Computed values

[r²SCAN+rVV10] Rb2NaBr3 (C2/c, #15): volume = 35.3 Å^3/atom
[r2SCAN meta-GGA] K3ReTeO8 (R3m, #160): volume = 17.4 Å^3/atom
[r2SCAN meta-GGA] Ag4SeF (P21/m, #11): volume = 19.1 Å^3/atom
[r2SCAN meta-GGA] Sc2Mg2Ag3Zn (P-4m2, #115): volume = 18.6 Å^3/atom
[r²SCAN+U] CaCoTeO6 (C2, #5): volume = 12.2 Å^3/atom
[r²SCAN+rVV10] MgSO4·5H2O (P-1, #2): volume = 8.3 Å^3/atom
[r²SCAN+rVV10] C11H14ClNO2 (P21): volume = 9.2 Å^3/atom
[r2SCAN meta-GGA] La3In4Si (I4/mcm, #140): volume = 28.5 Å^3/atom
[r2SCAN meta-GGA] LaIrIn (C2/m, #12): volume = 24.3 Å^3/atom
[r²SCAN+rVV10] RbPt2S3 (P-3m1, #164): volume = 23.9 Å^3/atom
[r2SCAN meta-GGA] Ta3Nb8 (C2/m, #12): volume = 18.0 Å^3/atom
[r²SCAN+rVV10] LiUSnS4 (Imma, #74): volume = 24.8 Å^3/atom
[r2SCAN meta-GGA] Er2Co3Ge5 (C2/c): volume = 15.8 Å^3/atom
[r²SCAN+rVV10] Pt3Bi4Te2 (P31m): volume = 26.3 Å^3/atom
[r2SCAN meta-GGA] AgIr2F11 (I4/mcm): volume = 15.1 Å^3/atom
[r2SCAN meta-GGA] FeNi (P-3m1): volume = 11.2 Å^3/atom; vs lab value: FeNi (P4/mmm): volume 11.49 Å³/atom (diffraction)